Calculations on the (1 0 0) facet of tetragonal Zn3BeTe4 [I-42m] (11.9 Å thin film) with SevenNet-0+D3(BJ) (machine-learned potential) yield a surface energy of 0.89 J/m². With mBEEF, we obtain for the (010) surface of CsHSe [P21/m] (11.1 Å film) an ionization potential (IP) of 4.69 eV. With GGA-PBEsol, we obtain for the point defect Mg_In in trigonal In3AgPdIrY3 [P3] (site fraction 1/9) a density of states within about 0.4 eV of the Fermi energy of 0.568 states/eV per atom. With r²SCAN, we obtain for InAl2PSb2 [P3m1] (remark: doubtful: the gap is so narrow that the bands may be crossed or inverted) a theoretical band gap Eg of 0.14 eV. Calculations on the (0 1 0) facet of orthorhombic FeCr2 [Fmmm] (9.7 Å thin film) with PBEsol+DMFT yield a theoretical band gap Eg of 0.00 eV. Calculations on Sn substituting for Mg (13-fold site) in Mg2Ga [P-62m] (1 in 18) with r²SCAN yield a substitution energy E_sub of 0.62 eV. With optB88-vdW, we obtain for the point defect v_Zr^× (site 1 of 2) in rhombohedral Zr4ScSe8 [R-3m] (26-atom supercell) a density of states within about 0.4 eV of the Fermi energy of 0.234 states/eV per atom. With GGA-PBEsol, we obtain for a neutral In vacancy (site 1 of 4) in In4Al3Sb7 [Cm] (42-atom cell) (remark: doubtful: the moment doesn't fit the electron count, so bands are partly filled on this k-mesh) a net spin magnetisation per cell of 0.533 Bohr magnetons and a maximum site-projected spin moment of 0.048 Bohr magnetons. With PET-MAD-S 1.6 (machine-learned potential), we obtain for S substituting for P in YPt3P [Pm] (1 in 6) a substitution energy E_sub of 1.23 eV. Calculations on the (100) surface of Ti3In [I4/mmm] (8.0 Å film) with r²SCAN+rVV10 yield a work function Φ of 4.08 eV. With HSE, we obtain for rhombohedral LaKSSe [R3m] a theoretical minimum direct band gap of 3.568 eV and a hole effective mass (harmonic mean over directions) of 0.715 m₀. With GGA-PBEsol, we obtain for tetragonal Zn2Au4Ce [I4/mmm] a lattice parameter a of 6.926 angstrom, a length of lattice vector c of 5.296 angstrom, a ρ of 13.84 g/cm3, a mean nearest-neighbour (NN) spacing of 2.754 angstrom and a shortest interatomic contact of 2.648 angstrom. Experimentally, Zn2Au4Ce (I4/mmm) has a = 6.996, c = 5.312 Å (single crystal, single-crystal X-ray diffraction). Calculations on the (001) surface of La2GaN3 [C2/c] (5.9 Å film) with r²SCAN yield a theoretical minimum direct band gap of 1.765 eV. With r²SCAN, we obtain for a two-dimensional crystal of InSbSe3 an ionization potential (IP) of 5.41 eV. With GGA-PBEsol, we obtain for the (1 1 0) facet of monoclinic Fe2La2P2N [C2/m] (10.4 Å thin film) a surface energy of 1.55 J/m². With r²SCAN+D3(BJ)-ATM, we obtain for the point defect v_I^× (2-fold site) in monoclinic Zn3PBrI2 [Pm] (28-atom supercell) a net spin magnetisation per cell of 1 Bohr magnetons and a maximum site-projected spin moment of 0.228 Bohr magnetons.